Computed values

HgMgSeTe (R3m), +6.75% [11-20]/[0001] shear strain / PBEsol (remark: without LO-TO splitting) / maximum zone-center phonon frequency (no LO-TO splitting) 251 1/cm
HfMoCN (P3m1) / PBE / atomic volume 11.0 Å³/atom
MnCoPdNi (Pmmm), under biaxial strain of +1% in the (001) plane, other dimensions fixed / LDA (remark: doubtful) / average band velocity magnitude at EF 2.243 10⁵ m/s
IrMn (P4/mmm), -3% uniaxial strain along [110] / PBE (remark: doubtful) / magnetization M 0.52 μ_B/atom
Y2CoTiO6 (Fm-3m), with the lattice vectors of La2CoTiO6 / r2SCAN / density of states at the Fermi level 0.436 states/eV per atom / electron spin polarization in an energy window around EF -100 % / highest spin magnetic moment among all atomic sites 2.548 μ_B
ScB3N4 (Imm2), under 3 GPa pressure / GFN1-xTB (tight binding) / atomic volume 9.0 Å³/atom
Zn3P2 (Pn-3m), at 1.5 GPa / PBE+D3(BJ) (remark: doubtful) / DOS within ~0.2 eV of EF 0.121 states/eV per atom
CoNi3Si8 (Pm-3m), under biaxial strain of +1% in the (001) plane, other dimensions fixed / r2SCAN / theoretical energy band gap 0.00 eV
Sc4Ir2InAl (Pmmm) / PBE / D_calc 7.650 g/cm^3 / ⟨dNN⟩ 2.862 Å / lattice parameter a 3.211 Å / length of lattice vector b 6.387 Å / unit cell dimension c 7.474 Å / average nearest-neighbor distance at the 8-coordinate Ir site 2.794 Å
ferroelectric LiTaO3, biaxially strained by +2.4% in the (11-20) plane / PET-OMAD-S (machine-learned potential) / strain energy 10.29 meV per atom / average in-plane normal stress (+ tensile, − compressive) 6.232 GPa
rock salt CsBr / LDA / theoretical minimum vertical band gap 3.875 eV; vs measured: CsBr (Pm-3m): band gap = 7.3 eV
Hf2SnO6 (Immm) / PBE / formation energy -2.74 eV per atom